Calculated properties

compound, space group, case, method, remark, theoretical band gap [eV], experimental value
Mg₃SeTe₂, P3m1, "(0001)-plane biaxial strain: +1%, cell clamped out of plane", GW (G₀W₀@PBE), -, 3.1, -
CdGeSe₂, P4mm, -, DFT-r2SCAN, -, 0.0, -
ZrS₂, Pbcn, -, HSE06@PBE, -, 1.6, ZrS2 (P-3m1): band gap 1.82 eV
BaSe₃, P4̄2₁m, -, DFT-PBEsol, -, 0.9, "band gap 1.6 eV (powder, optical absorption edge)"
Sr₂ZrRuO₆, P4/mbm, "uniaxially strained by +2% along [110], zero transverse strain", DFT (LDA), -, 0.0, -
InGaAl2S6, P-3m1, -, SCAN, -, 1.3, -
Li₂HfN₂, P3̄m1, -, HSE06@PBE, -, 3.0, -
wurtzite GaP, P63mc, -, B3LYP, -, 2.6, "GaP (P63mc): band gap 2.19 eV (nanostructure, film, 10 K, photoluminescence excitation)"
CaCo2O4, Pmmn, -, DFT-PBE, -, 1.0, -
Zn₃SeTe₂, I4̄m2, uniaxially strained by -1.2% along [001], PBE0@PBE, -, 2.7, -
ordered Sc₀.₈In₀.₂N, R3̄m, (0001) plane strained biaxially by +3%, DFT-PBEsol, -, 0.4, -
zinc-blende SiC, -, -, GW (G₀W₀@PBE), -, 2.2, "band gap 2.2 eV (3C, bulk)"
SrZrO3, P4mm, -, DFT-PBEsol, -, 3.3, -
ordered Ga₀.₅Al₁.₅O₃, R3̄, "(0001)-plane biaxial strain: +2%, cell clamped out of plane", GLLB-SC, -, 7.1, "Ga0.5Al1.5O3 (alloy, R-3c): band gap 7.88 eV (film, XPS energy-loss onset)"
V₂SbTe, P6̄m2, at the lattice parameters of Cr₂SbTe, DFT-HSE06, -, 0.0, -
VSiC₂, P3m1, "AFM, alternating (101̄0) planes", DFT-PBE, -, 0.0, -
Hg2TeS, Cm, -, B3LYP, -, 0.6, -
Si₂CGe, Cm, "(010)-plane biaxial strain: +2%, cell clamped out of plane", DFT-PBE, -, 0.0, -
ordered MoS₁.₅Se₀.₅, P3m1, -, GW (G₀W₀@PBE), doubtful, 1.1, "MoS1.5Se0.5 (alloy, P63/mmc): optical gap 1.79 eV (1 layer, photoluminescence)"
HgSbSeS₂, -, "nanosheet, in-plane ε_xx = ε_yy = +1.6%", DFT-PBEsol, -, 1.1, -
ordered PtS₀.₇₅Se₀.₅Te₀.₇₅, P3m1, -, PBE+D3(BJ), -, 0.0, -
GeSi₂O₆, C222, uniaxially strained by +1% along [100], DFT-PBE, -, 4.3, -
ordered Sn₀.₅Ge₀.₅, I4̄m2, (110) plane strained biaxially by +0.5%, DFT-PBEsol, -, 0.0, -
BiSbTe₃, R3m, -, r2SCAN+D3(BJ), -, 0.2, -
HfZr2N3, P-3m1, +2% biaxial strain in the (0001) plane, revPBE, -, 0.0, -
ZrSiTe, P4/nmm, uniaxially strained by -3% along [110], r2SCAN+rVV10, doubtful: it relaxed to a cell whose proportions differ from the given one's by over 8%, 0.0, -
Si₅Ge₇, Cm, -, LAK, -, 0.8, -
TiGe3O8, C2/m, +1% biaxial strain in the (010) plane, DFT-r2SCAN, -, 2.2, -
GeZrO₃, Pm3̄m, -, DFT-HSE06, -, 2.5, -
Se, C2/m, at a pressure of 4.5 GPa, PBEsol+D3(BJ), -, 0.0, "Se (hexagonal selenium, P3121) at ambient pressure: band gap 1.8 eV (quoted experimental value)"
Ba₂TiVS₆, P3̄m1, uniaxially strained by +1.5% along [112̄0], DFT-PBE, -, 0.0, -
tetragonal AgI, P4/nmm, (001) plane strained biaxially by +3%, r2SCAN+D3(BJ), -, 1.8, "unstrained AgI (wurtzite, P63mc): band gap 2.8 eV (300 K)"